Calculated properties

## trigonal Ge2SbAsTe5 (P3m1), (0001) biaxial strain, ε = -0.5%
rev-vdW-DF2 results
(0001) out-of-plane strain: 0.522 %

## orthorhombic TlCoZrF7 (thallium cobalt zirconium fluoride) (Cmcm)
PBE+U results
a: 6.608 Å
lattice constant b: 11.00 Å
c lattice constant: 8.298 Å

## trigonal SnSSe (P-3m1), (0001) biaxial strain, ε = -2.4%
GW (G₀W₀@PBEsol) results
calculated lowest direct bandgap: 1.669 eV

## rock-salt PbSe (Fm-3m)
SevenNet-l3i5 (machine-learned potential) results
atomic volume: 30.1 Å³/atom
experiment: volume 28.71 Å³/atom (diffraction)

## monoclinic NiAg11Sn3Sb (nickel silver tin antimonide) (Pm), under biaxial strain of -3% in the (100) plane, other dimensions fixed
MACE-MPA-0 (machine-learned potential) results
elastic strain energy: 18.46 meV per atom
half-trace of the in-plane stress tensor (compression negative): -5.767 GPa

## Zr4WC5 (R-3m), +2% biaxial strain in the (0001) plane
LDA (VWN) results
DOS near EF (about ±0.2 eV): 0.249 states/eV per atom

## orthorhombic W3GeSi5 (Fmm2), -2% uniaxial deformation along [001]
MACE-MPA-0 (machine-learned potential) results
atomic volume: 13.6 Å³/atom

## monoclinic CrTaTe4 (chromium tantalum telluride) (P2/m), NM calculation
DFT (LDA) results
calculated band gap: 0.00 eV

## InNaO (P4/mmm)
DFT-PBE results
DOS near EF (about ±0.4 eV): 0.230 states/eV per atom

## wurtzite BeTe
DFT-PBEsol results
lowest optical-branch frequency at the BZ center (negative for an imaginary mode): 65.82 1/cm
relative permittivity εr (electronic contribution, averaged over directions): 7.490
experiment: BeTe (zinc blende, F-43m): electronic permittivity 7 (298 K, infrared reflection)

## beta-Si3N4, +2.4% uniaxial deformation along [11-20]
DFT-PBEsol results
calculated band gap: 4.27 eV
experiment: unstrained Si3N4 (amorphous): band gap 5.0 eV (stoichiometric)

## 1T-NbSe2 (P-3m1), (0001) biaxial strain, ε = -3%
PBE+D3(BJ) results
(0001) out-of-plane strain: 1.726 %

## InGaAlP3 (P3m1)
PET-MAD-S 1.6 (machine-learned potential) results
atomic volume: 22.1 Å³/atom

## orthorhombic KCNTe (Pbcm)
DFT-PBEsol results
static dielectric constant: 7.6

## cubic SrF2 (Fm-3m), -1% biaxial strain in the (110) plane
DFT-PBEsol results
theoretical density: 4.399 g/cm³
average nearest-neighbor distance: 2.478 Å
minimum distance from F to its nearest neighbors: 2.478 Å
first-shell F bond distance (max.): 2.498 Å
(110) out-of-plane strain: 0.874 %
experiment: unstrained SrF2 (Fm-3m): density 4.2 g/cm³

## CdCl2-type CoCl2, (0001) biaxial strain, ε = -1.5%
DFT (LDA) results
maximum spin magnetic moment on a single atom: 2.399 μB
experiment: unstrained CoCl2 (rhombohedral, R-3m): ordered moment 3.1 μB (for Co, neutron diffraction)